At the PBEsol level, orthorhombic FeIr₃ (space group Cmcm, orthorhombic) (-1% biaxial strain in the (001) plane) shows a unit-cell edge length a of 5.326 Å, a b of 9.204 Å, a c lattice constant of 4.305 Å, a mass per unit volume of 19.91 g/cm3, a mean nearest-neighbor separation of 2.618 Å and a minimum first-shell distance around Ir of 2.614 Å. Measurements on unstrained FeIr3 (chengdeite, Pm-3m) find a density of 19.3 g/cm³ (X-ray density).
According to r2SCAN, cubic C₃Y₂ (space group I4̄3d, cubic) (-1% uniaxial strain along [110]) has a N(E) within ~0.4 eV of E_F of 0.298 states/eV per atom, a strain-induced change in total energy of -1.267 meV/atom and a uniaxial stress σ (positive in tension) of -1.112 GPa.
According to LDA, rhombohedral AuFe (space group R3̄m, rhombohedral) (remark: doubtful: it includes the strain energy of another functional's geometry) has a formation enthalpy of 0.33 eV/atom.
At the PET-OMAD-S+D3(BJ) (machine-learned potential) level, OsO2F4 (space group P61) (+0.5% biaxial strain in the (0001) plane) (remark: without LO-TO splitting) shows an ω_max(Γ) of 1007 1/cm.
According to r²SCAN+rVV10, monoclinic MnO₆Sr₂W (space group P2₁/c, monoclinic) (remark: not the ground state) has a net magnetization of 0.50 μ_B/atom.
At the PET-OMat-S (machine-learned potential) level, tetragonal MgNa₂SnTe₄ (space group I4̄, tetragonal) (remark: doubtful: it relaxed to a cell whose proportions differ from the given one's by over 8%) shows a softest optical mode frequency at q = 0 (negative if unstable) of 31.13 1/cm.
At the HSE06 level, tetragonal Au₄Zr (space group I4/m, tetragonal) shows a cell volume per atom of 18.0 Å3/atom.
According to HSE06, hexagonal AsPdYb (space group P6̄2m, hexagonal) (at 6 GPa) (remark: doubtful: the pseudopotential, basis or grid may have caused an error) has a N(E) within ~0.2 eV of E_F of 0.336 states/eV per atom.
According to r²SCAN+D3(BJ)-ATM, C7H5F2NO (space group P21) (at 6 GPa) has a cell volume per atom of 7.9 Å3/atom. In the lab, C7H5F2NO (P21) at ambient pressure shows a volume of 10.34 Å³/atom (123 K, diffraction).
At the SevenNet-0 (machine-learned potential) level, tetragonal ordered Sn₀.₇₅Ge₀.₂₅ (space group I4̄2d, tetragonal) shows a cell volume per atom of 26.5 Å3/atom.
According to LDA, LiFe2B2 (space group I4/mmm) (on the lattice of MgFe2B2) has a net magnetization of 0.00 μ_B/atom.
At the HSE06 level, BeAs2 (space group C2/c) shows an electron effective mass m* of 0.38 m0.